| crystal | symmetry | case | functional | remark | result | measured |
|---|---|---|---|---|---|---|
| CsAuHgS2 | Cmme | - | r²SCAN | - | bulk modulus 20 GPa | - |
| In5AlP4As2 | P3m1 | - | Hartree-Fock | - | computed band gap 6.63 eV | - |
| ordered SnS0.5Se1.5 | C2/m, #12 | C2/m ordering, 39% unlike pairs | rVV10 | - | energy relative to the Cm order with 50% unlike pairs -0.529 meV/atom | - |
| Cu2SiSe3 | Cc, #9 | - | r²SCAN | - | volume 20.7 Å³/atom | - |
| Li2CaZrAs4 | P4mm, #99 | (110) in-plane biaxial strain of +0.75% | PBEsol | - | volume 18.8 Å³/atom | - |
| V6TeSe | R-3 | - | MACE-MPA-0 (machine-learned potential) | - | volume 13.9 Å³/atom | - |
| fluorite-type SrCl2 | Fm-3m, #225 | - | DD-RSH-CAM | - | computed band gap 8.33 eV | band gap 7.5 eV (Cl K and L2) |
| LiSr2AuO4 | P4/mmm, #123 | (001) in-plane biaxial strain of -2% | r²SCAN | - | hole mass (harmonic mean over directions) 1.307 m_e; energy relative to the unstrained cell 11.10 meV/atom; mean in-plane stress, positive in tension -6.291 GPa | - |
| ordered SnS0.25Se0.75 | C2/m, #12 | -2.4% [001] uniaxial strain | MS0 | - | energy relative to the unstrained cell 3.259 meV/atom; uniaxial stress, positive in tension -1.644 GPa | - |
| Si | Ia-3 | -1.5% uniaxial strain along [110] | LC-ωPBE | - | volume 17.6 Å³/atom | unstrained Si (Ia-3): volume 18.26 Å³/atom (diffraction) |
| C18H14O2Se2 | P-1, #2 | (001) in-plane biaxial strain of -1.5% | rVV10 | - | hole mass (harmonic mean over directions) 1.391 m_e; energy relative to the unstrained cell 0.313 meV/atom; mean in-plane stress, positive in tension -0.325 GPa | - |
| MnGa4 | Im-3m, #229 | (110) in-plane biaxial strain of +2% | MVS | not the ground state | net magnetic moment 0.17 μB/atom | - |
| SrRhO6Br | P312, #149 | - | MACE-MPA-0+D3(BJ) (machine-learned potential) | - | formation energy -1.04 eV/atom | - |
| Ag2TiN2 | P-3m1, #164 | - | r2SCAN+SOC | - | volume 12.5 Å³/atom | - |
| Na2Li2HfS2O2 | C2/m | - | TASK | - | mean electron effective mass 1.62 m_e | - |
| C2H3AuClN | P21/m | - | rVV10 | without LO-TO splitting | highest zone-center phonon frequency 3023 cm-1 | - |